DFT results

According to DFT (LDA), rhombohedral Ni₄Ga₃Ge₄ in No. 166 has a density of 7.94 g/cm³, an energy above competing phases of 15 meV/atom and a states at Fermi level of 0.35 per eV per atom.
According to r2SCAN+rVV10, CsSb in P212121 has a volume of 46.4 Å³/atom. Experimentally, it has a volume of 46.16 Å³/atom (diffraction).
At the DFT (PBEsol) level, NaMg4Ta4WRu2 in P4/mmm shows a density of 9.00 g/cm³, an energy above competing phases of 45 meV/atom and a states at Fermi level of 0.59 per eV per atom.
According to r2SCAN+rVV10, a (331)-oriented antifluorite Rb₂Se surface has a surface energy of 0.27 J/m2.